DFT results

| compound | space group | system | measured | method | remark | result |
|---|---|---|---|---|---|---|
| Cd4S2SeTe | P3m1 | under +2.4% shear between [0001] and [1-100] | - | MACE-MPA-0 (machine-learned potential) | - | E_strained − E_unstrained 0.639 meV/atom; tangential stress 0.285 GPa |
| Li3N-type Na3N | - | under +3.38% shear between [0001] and [1-100] | - | PBE | - | computed energy gap 0.0 eV |
| GaInNAs | Pmm2 | - | - | MACE-MPA-0 (machine-learned potential) | doubtful: it relaxed to a cell whose proportions differ from the given one's by over 8% | formation energy -0.1 eV per atom |
| rock salt SnP | Fm-3m | - | - | PBE | doubtful | Fermi-surface average of vF 13.73 10⁵ m/s; relative energy vs. the I4mm polymorph 0.45 meV/atom |
| Hf2Li6O7 | C2/c | - | - | PBE | - | conduction-band effective mass 0.84 m_e |
| zinc blende CdS | - | ε_[001] = +2%, uniaxial | unstrained CdS (F-43m): volume 24.81 Å³/atom (diffraction) | PET-OMat-S (machine-learned potential) | - | average volume per atom 26 A^3/atom |
| NiCo3Fe4 | Im-3m | ε_[111] = -2%, uniaxial | - | PBE | - | magnetization M 2.1 μB/atom |
| Pb2GeSe3 | P-3m1 | - | - | PBEsol | - | lattice parameter a 4.168 Å; length of lattice vector c 10.32 Å; density 7.743 g/cm³; average nearest-neighbor distance 2.926 Å; shortest Ge nearest-neighbour distance 2.829 Å; longest Ge–X distance (X = first-shell neighbor) 2.829 Å |
| GaN | - | - | static permittivity 8.9 (2H) | PBEsol | - | static k value 10 |
| HfBa2Te4 | I4/mmm | - | - | MACE-MPA-0 (machine-learned potential) | without LO-TO splitting | highest phonon wavenumber at q = 0 (without LO–TO splitting) 173 cm⁻¹ |
| Mn2Y2O7 | Fd-3m | - | - | r2SCAN | - | conduction-band effective mass 0.93 m_e |
| Ni | I4/mmm | - | Ni (Fm-3m): saturation moment per atom 0.6 μB (bulk value) | PBEsol | - | magnetization M 0.6 μB/atom |
| MoTiN2 | Pmma | - | - | PBE | - | electronic DOS in a window of about ±0.4 eV centered on the Fermi energy 0.379 states/eV per atom; energy relative to the Cc ordering 2.959 meV/atom |
| NiO | - | 2D slab, under an in-plane biaxial strain of +1.5% | - | PBE | - | magnetization M 0.6 μB/atom |
| VRuO4 | Cmmm | +1% biaxial strain in the (001) plane | - | CHGNet 0.3.0 (machine-learned potential) | doubtful: it relaxed to a cell whose proportions differ from the given one's by over 8% | E_strained − E_unstrained 1.157 meV/atom; mean in-plane stress (negative in compression) 1.483 GPa |
| Al2PAs | Pmn21 | - | - | PBE | without LO-TO splitting | highest phonon wavenumber at q = 0 (without LO–TO splitting) 420 cm⁻¹ |
| AlGaSb2 | P-4m2 | - | - | PBEsol | - | computed energy gap 0.4 eV |
| Mo4SSe7 | Pm | ε_[100] = -2.4%, uniaxial | - | GFN1-xTB (tight binding) | doubtful: it relaxed to a cell whose proportions differ from the given one's by over 8% | directionally averaged hole effective mass (harmonic mean) 1.292 m_e; E_strained − E_unstrained 4.552 meV/atom; tension-positive uniaxial stress -3.109 GPa |
| PbSi5C6 | P3m1 | -3.6% biaxial strain in (0001), no Poisson relaxation | - | PET-OMat-S (machine-learned potential) | - | E_strained − E_unstrained 46.84 meV/atom; mean in-plane stress (negative in compression) -19.57 GPa |
| Mo4S4SeTe3 | Cm | (100) biaxial strain, ε = -1.6% | - | PBE+D3(BJ) | doubtful: the gap is so narrow that the bands may be inverted | conduction-band effective mass 0.53 m_e |
| ilmenite FeTiO3 | R-3 | +2.4% biaxial strain in (0001), no Poisson relaxation | - | PBE | - | magnetization M 0.8 μB/atom |
| BiNb6Sb | Pm-3 | under +4.5% shear between [001] and [110] | - | MS2 | - | electronic DOS in a window of about ±0.2 eV centered on the Fermi energy 0.448 states/eV per atom |
| Sn8Cu3Au5 | P2/m | ε_[001] = +2%, uniaxial | - | vdW-DF2 | - | computed energy gap 0.0 eV |
| Ti2WNbO8 | Cm | - | - | PBEsol | - | electronic DOS in a window of about ±0.4 eV centered on the Fermi energy 0.235 states/eV per atom |